In the lab, ZrO2 (baddeleyite, P21/c) shows a formation enthalpy of -1097.5 kJ/mol, or -3.7916 eV/atom (298 K).
Q: What does optB88-vdW give for polar orthorhombic ZrO2 (remark: doubtful: it includes the strain energy of another functional's geometry)?
A: The heat of formation is -3.80 eV per atom.

Measurements on AlP (F-43m) find a band gap of 2.5 eV (4 K, excitonic edge of the indirect gap).
Task: estimate the PBE result for zinc-blende AlP (space group F-43m).
Answer: theoretical E_gap 1.63 eV